Q: What does r2SCAN+rVV10 give for SrPb₂O₂I₂ in No. 12?
A: The computed band gap is 2.8 eV.

Task: estimate the DFT-PBEsol result for Nb₃Ir in No. 223 ((001) biaxial strain, ε = +0.5%).
Answer: atomic volume 17 Å3/atom
Experimentally, unstrained Nb3Ir (Pm-3n) has a volume of 16.92 Å³/atom (diffraction).

Q: What does DFT-PBEsol give for TaZn in P4/mmm?
A: The c13 is 131.0 GPa, the c33 is 219.7 GPa, the c44 is 135.2 GPa, the polarization-averaged intraband plasma energy is 5.943 eV, the basal-plane Drude plasma energy ħω_p is 6.776 eV and the orientation-averaged ρλ product is 10.23 10⁻¹⁶ Ω m².

Q: What does DFT-PBEsol give for Cd₂HgZnS₄ in No. 160 (+3% axial strain in the [11̄00] direction) (remark: without LO-TO splitting)?
A: The highest phonon wavenumber at q = 0 (without LO–TO splitting) is 318 cm^-1.

Task: estimate the DFT-PBEsol result for Fr₂CaTe₂ in No. 72.
Answer: static dielectric constant κ 9

Task: estimate the DD-r2SCANH result for MgHgSe2 in I-42d (+2% uniaxial strain along [001], other dimensions held).
Answer: computed direct band gap 1.944 eV

Q: What does DFT (r2SCAN) give for NiAl₂ in No. 225?
A: The dimensionless electron–phonon coupling λel-ph is 0.329 and the electron MFP at 300 K is 14.18 nm.

Task: estimate the SCAN0 result for rhombohedral barium titanate (at 5 GPa).
Answer: computed direct band gap 4.738 eV
Experimentally, BaTiO3 (tetragonal, P4mm) at ambient pressure has a smallest direct gap of 3.13 eV (single crystal, 298 K, from k^2 extrapolation, optical absorption edge).

Q: What does DFT (r2SCAN) give for TiMo₃ in No. 63?
A: The atomic volume is 16 Å3/atom.

Q: What does DFT (r2SCAN) give for ramsdellite-type titanium dioxide ((100) biaxial strain, ε = +1.2%) (remark: without LO-TO splitting)?
A: The highest phonon wavenumber at q = 0 (without LO–TO splitting) is 853 cm^-1.
As measured, unstrained TiO2 (rutile, P42/mnm) has a highest zone-centre phonon of 826 cm⁻¹ (single crystal, B2g mode).

Task: estimate the DFT (r2SCAN) result for Zr₃Co in No. 63 ([010]–[001] shear strain: +1.5%).
Answer: average distance from each atom to its closest neighbor 2.578 angstrom, shortest center-to-vertex distance in the Co coordination polyhedron 2.563 angstrom and maximum first-shell bond length around cobalt 2.616 angstrom

Q: What does DFT-PBEsol give for VMo in No. 129 (2:2 superlattice)?
A: The room-temperature resistivity is 6 μΩ·cm.

Task: estimate the DFT (r2SCAN) result for Pb2CaAsBr2Cl in P4/mmm (on the lattice of Pb2CaSbBr2Cl).
Answer: average distance from each atom to its closest neighbor 3.089 angstrom and mean bond length between the As site and its 6 nearest neighbours 3.108 angstrom

Task: estimate the DFT (r2SCAN) result for B₃N₂As in No. 156.
Answer: product of resistivity and electron mean free path along the c direction 54.64 10⁻¹⁶ Ω m²

Task: estimate the BEEF-vdW result for Zr₆AlGa₂C₃ in No. 12.
Answer: density of states within about 0.4 eV of the Fermi energy 0.401 states/eV per atom and mixing enthalpy with respect to R3̄m Zr₂GaC and R3̄m Zr₂AlC 3.729 meV atom⁻¹

Task: estimate the rVV10 result for Zr3S2Se4 in P3m1 (on the lattice of Ti3S2Se4).
Answer: computed band gap 0.0 eV